LDA run on ZrPt2S3Se3 in Cm finished: theoretical smallest direct gap = 0.699 eV
HSE06 run on C1 Ge1 in Iba2, No. 45 finished: theoretical smallest direct gap = 1.511 eV
PBEsol run on Al3 C2 Ga1 O2 in Fmm2, No. 42, +0.8% uniaxial strain along [010] finished: theoretical smallest direct gap = 1.275 eV
GLLB-SC run on chalcopyrite CuGaS2 in I-42d, No. 122, +1.5% biaxial strain in the (001) plane finished: theoretical smallest direct gap = 2.110 eV; vs observed: unstrained CuGaS2 (chalcopyrite, I-42d): band gap = 2.43 eV